Simulation summary

Mn1 Pd3 [Pm-3m], in the MnNi₃ lattice by DFT-PBEsol => density of states within about 0.2 eV of the Fermi level 0.958 states/eV per atom, mean Fermi velocity 3.339 10⁵ m/s, spin polarisation near the Fermi level 49.13 %, largest spin moment on one atom 3.122 μB; vs expt.: Mn1 Pd3 (I4/mmm): ordered moment = 4 μB (for Mn, give or take 0.2, by neutron diffraction, on a polycrystal)
CaNi3Al2 [P6/mmm], at 8 GPa by LAK (remark: doubtful) => density of states within about 0.2 eV of the Fermi level 0.374 states/eV per atom
Al2 Mo1 Ti3 [P4/mmm], in the Ti₃MoGa₂ lattice by DFT-PBEsol => density of states within about 0.2 eV of the Fermi level 0.654 states/eV per atom, Drude plasma energy (mean over directions) 2.673 eV, Drude plasma energy (in the basal plane) 2.870 eV, Drude plasma energy (along c) 2.228 eV, resistivity times mean free path, ρλ (mean over directions) 19.81 10⁻¹⁶ Ω m², resistivity times mean free path, ρλ (in the basal plane) 17.27 10⁻¹⁶ Ω m²
Cu2 Ge1 Hg1 S1 Se1 Te2 [Cm], in the Cu₂HgSiSTe₂Se lattice by DFT-PBEsol => density of states within about 0.2 eV of the Fermi level 0.085 states/eV per atom
C4 Ge1 Sn5 [I-4m2] by DFT-PBEsol => density of states within about 0.2 eV of the Fermi level 0.179 states/eV per atom
WFe3Si2 [P4/mmm], +1.5% uniaxial strain along [100], other dimensions held by WC => density of states within about 0.2 eV of the Fermi level 0.541 states/eV per atom
La1 N1 Ru2 Si2 [I4/mmm] by HISS => density of states within about 0.2 eV of the Fermi level 0.113 states/eV per atom
In4AlN4As [Imm2] by DFT-r2SCAN => density of states within about 0.2 eV of the Fermi level 0.090 states/eV per atom
Fe2AlSi [P4/mmm] by GW (G0W0@PBEsol) => density of states within about 0.2 eV of the Fermi level 0.869 states/eV per atom, mean Fermi velocity 2.908 10⁵ m/s
Mg1 Pd2 Y1 [P4/mmm] by DFT (LDA) => density of states within about 0.2 eV of the Fermi level 0.391 states/eV per atom, mean Fermi velocity 6.740 10⁵ m/s
Bi1 Ga1 [Fm-3m] by TASK => density of states within about 0.2 eV of the Fermi level 0.523 states/eV per atom, mean Fermi velocity 12.98 10⁵ m/s
Ga1 Sn2 Ti6 [P-62m] by DFT-HSE06 => density of states within about 0.2 eV of the Fermi level 0.566 states/eV per atom
Ru2 Si1 [Fm-3m] by rev-vdW-DF2 => density of states within about 0.2 eV of the Fermi level 1.132 states/eV per atom, mean Fermi velocity 4.897 10⁵ m/s
Ag1 La1 Pd1 Sr1 [Amm2] by DFT-PBEsol => density of states within about 0.2 eV of the Fermi level 0.787 states/eV per atom, mean Fermi velocity 4.152 10⁵ m/s, shear modulus (Hill average) 18.37 GPa, Young's modulus (Hill average) 47.82 GPa, Drude plasma energy (mean over directions) 3.903 eV, resistivity times mean free path, ρλ (mean over directions) 14.70 10⁻¹⁶ Ω m²
NbSiSb [P4/nmm] by mBEEF => density of states within about 0.2 eV of the Fermi level 0.150 states/eV per atom
Ca1 Lu3 [P-6m2] by DFT-PBEsol => density of states within about 0.2 eV of the Fermi level 1.609 states/eV per atom, mean Fermi velocity 1.522 10⁵ m/s, Drude plasma energy (mean over directions) 2.014 eV, Drude plasma energy (along c) 1.728 eV, resistivity times mean free path, ρλ (mean over directions) 20.93 10⁻¹⁶ Ω m², resistivity times mean free path, ρλ (in the basal plane) 19.34 10⁻¹⁶ Ω m²
Ge1 Sn1 [P-3m1], +0.8% (0001) biaxial strain by LDA (VWN) => density of states within about 0.2 eV of the Fermi level 0.236 states/eV per atom, mean Fermi velocity 4.083 10⁵ m/s
N3 Nb1 V1 Zr1 [P3m1], in the ZrTiNbN₃ lattice by DFT-PBEsol => density of states within about 0.2 eV of the Fermi level 0.603 states/eV per atom
Al2 As2 Ga3 N3 [R3m] by TASK => density of states within about 0.2 eV of the Fermi level 0.084 states/eV per atom
Ru [R-3m] by WC+SOC => density of states within about 0.2 eV of the Fermi level 0.867 states/eV per atom, mean Fermi velocity 5.354 10⁵ m/s
Au1 Ca1 Si1 Zn2 [I4mm], -3.6% uniaxial strain parallel to [100] by HISS => density of states within about 0.2 eV of the Fermi level 0.279 states/eV per atom, energy relative to the unstrained cell 9.227 meV/atom, uniaxial stress, positive in tension -4.106 GPa
Al3 Ni5 [Cmmm], -1% (100) biaxial strain by DFT (LDA) => density of states within about 0.2 eV of the Fermi level 0.444 states/eV per atom, energy relative to the unstrained cell 1.337 meV/atom, mean in-plane stress, positive in tension -2.099 GPa
Cd1 Cs2 F6 Na1 [Fm-3m] by DFT-HSE06 (remark: doubtful: the cell's symmetry or starting geometry may have kept it from a lower structure) => density of states within about 0.2 eV of the Fermi level 0.822 states/eV per atom
CaZnGa2Al [I-4m2], +3% biaxial strain in the (001) plane, other dimensions held by DFT-r2SCAN => density of states within about 0.2 eV of the Fermi level 0.222 states/eV per atom, energy relative to the unstrained cell 15.77 meV/atom, mean in-plane stress, positive in tension 4.106 GPa